First-principles data

Within LDA, In$_2$BP$_3$O$_{12}$ (No. 176) is found to have a formation energy of -2.41 eV/atom.
In experiments on Na2In2GeS6 (Cc), the band gap is 3.17 eV (powder, 298 K, UV-vis diffuse reflectance). Na$_2$In$_2$GeS$_6$ (No. 9) (based on the r²SCAN-rVV10 crystal structure) was studied in HISS, where its calculated band gap equals 3.87 eV.
Experiment gives Li2In2GeS6 (Cc) an optical gap of 3.45 eV (at an unstated temperature). Li$_2$In$_2$GeS$_6$ (No. 9) (at the r2SCAN geometry) was studied in G0W0 from PBE, where its calculated band gap equals 3.50 eV.
cubic perovskite potassium manganese trifluoride (No. 221) was studied in r²SCAN, where its cohesive energy equals 4.34 eV per atom.
tetragonal spinel lithium zinc niobate was studied in r2SCANh, where its electronic permittivity equals 4.00.
Measurements on SrH2 (Pnma) find a formation enthalpy of -180.3 kJ/mol, or -0.6229 eV/atom (298 K, standard enthalpy quoted from the National Bureau of Standards tables). Within RPA, orthorhombic strontium hydride (at the r2SCAN geometry) is found to have a formation energy of -0.65 eV/atom.
KPb2Cl5 (P21/c) was studied in HSE06, corrected for spin-orbit coupling (remark: it relaxed far from the starting structure), where its formation energy equals -1.38 eV/atom.
When AgBr (Fm-3m) is measured, the zone-centre LO phonon is 135 cm⁻¹ (NaCl type, infrared reflectivity oscillator fit). Within RPBE, rock-salt silver(I) bromide is found to have a highest phonon at Γ with LO-TO splitting of 105 cm⁻¹ and a LO phonon at Γ of 105 cm⁻¹.
Measurements on VBO3 (R-3c) find a volume of 8.64 Å³/atom (diffraction). calcite-type vanadium borate was studied in r2SCANh, where its volume equals 8.9 Å³/atom.
Measurements on NaNbO3 (Pbcm) find a smallest direct gap of 4.45 eV (295 K, spectroscopic ellipsometry). Within r2SCANh, P-phase NaNbO3 (Pbcm) is found to have a calculated least direct gap of 3.74 eV.
When ZnS (F-43m) is measured, the formation enthalpy is -205.98 kJ/mol (sphalerite, 298.15 K). Within HSE06, sphalerite (zinc sulphide) is found to have a formation energy of -0.96 eV/atom.
Pb$_3$BiV$_3$O$_{12}$ (No. 9) was studied in B3LYP, where its lattice constant a equals 11.048 Å, its lattice constant b equals 15.637 Å, its lattice constant c equals 9.548 Å and its cell angle β equals 125.33 degrees.
corundum-type Mg$_4$Ta$_2$O$_9$ (at the r2SCAN geometry) was studied in PBE0, where its calculated band gap equals 6.74 eV.
Experimentally, NaNO2 (Imm2) has a bulk modulus of 21.9 GPa (single crystal, diamond-anvil single-crystal XRD). Within revPBE+D3, sodium nitrite (No. 44) is found to have a bulk modulus of 26 GPa.
Within revPBE, chalcopyrite copper gallium disulfide (No. 122) (remark: the highest polar mode's) is found to have a TO phonon at Γ of 330 cm⁻¹.
When SnGeS3 (P21/c) is measured, the band gap is 2.23 eV. SnGeS$_3$ (No. 14) was studied in HSE06+D3, where its calculated band gap equals 2.09 eV.
As measured, CuInSe2 (I-42d) has a volume of 24.29 Å³/atom (diffraction). Within HSE06+D3, chalcopyrite CuInSe2 (I-42d) is found to have a volume of 23.8 Å³/atom.
Within r2SCANh, Heusler Ru$_2$HfSn (No. 225) is found to have a calculated band gap of 0.34 eV.
Measurements on KTaO3 (Pm-3m) find a Debye temperature of 311 K (single crystal). Within revPBE, cubic KTO is found to have a longitudinal speed of sound of 7.09 km/s, a transverse speed of sound of 4.21 km/s and a Debye temperature of 583 K.
Within PBE+D3, beta-caesium sulfate (remark: without LO-TO splitting) is found to have a highest zone-center phonon of 1090 cm-1.
In the lab, PbS (Fm-3m) shows a Debye temperature of 225 K (cubic NaCl, calorimetric, three-dimensional Debye fit, 50 K to room temperature). Within PBE0, galena (PbS) (Fm-3m) is found to have a Debye temperature of 234 K.
As measured, NiWO4 (P2/c) has a static permittivity of 19.7 (298 K, epsilon33 component, 5-500 kHz). monoclinic nickel(II) tungstate was studied in B3LYP, where its static dielectric constant equals 15.8.
Measurements on As2O5 (P212121) find a = 4.626, b = 8.449, c = 8.646 Å (diffraction, on the paper's own axes). Within HSEsol, As2O5 (P212121) is found to have a lattice constant a of 4.605 Å, a lattice constant b of 8.434 Å and a lattice constant c of 8.627 Å.
orthorhombic perovskite NaOsO$_3$ was studied in PBE, where its formation energy equals -1.25 eV/atom.
As measured, Sb2Se3 (Pnma) has a smallest direct gap of 1.17 eV (orthorhombic, 298 K). Within G0W0 from PBE, antimonselite (antimony triselenide) (based on the r²SCAN-rVV10 crystal structure) is found to have a calculated least direct gap of 1.41 eV.
Within PBEsol, xenotime yttrium orthophosphate (remark: the highest of several in any direction) is found to have a LO phonon at Γ of 1159 cm⁻¹.
In the lab, SiB6 (phase not stated) shows a formation enthalpy of -122 kJ/mol. Within SCAN, cubic silicon hexaboride is found to have a formation energy of 0.51 eV/atom.
In the lab, Ni (Fm-3m) shows a volume of 10.94 Å³/atom (diffraction). Within HSE06+D3, face-centered cubic nickel is found to have a volume of 10.3 Å³/atom.
KGaSnSe4 (I222) was studied in HSE06, where its lattice constant a equals 6.483 Å, its lattice constant b equals 8.488 Å and its lattice constant c equals 8.420 Å.
In experiments on Th2Se5 (Pbcn), the volume is 24.07 Å³/atom (diffraction). Within PBE, Th$_2$Se$_5$ (No. 60) is found to have a volume of 24.7 Å³/atom.
Experimentally, Bi2Se3 (R-3m) has a Young's modulus of 70 GPa (360 nm film on c-plane sapphire, nanoindentation). rhombohedral bismuth(III) selenide was studied in LAK, where its isotropic shear modulus equals 15.8 GPa, its isotropic Young's modulus equals 39.8 GPa, its isotropic Poisson's ratio equals 0.255, its elastic constant C11 equals 74.7 GPa, its elastic constant C12 equals 21.4 GPa and its elastic constant C13 equals 13.9 GPa.
Experimentally, Bi2S3 (Pnma) has a bulk modulus of 36.6 GPa. Within vdW-DF-cx, under hydrostatic pressure, bismuthinite (Bi2S3) (Pnma) is found to have a bulk modulus of 40 GPa.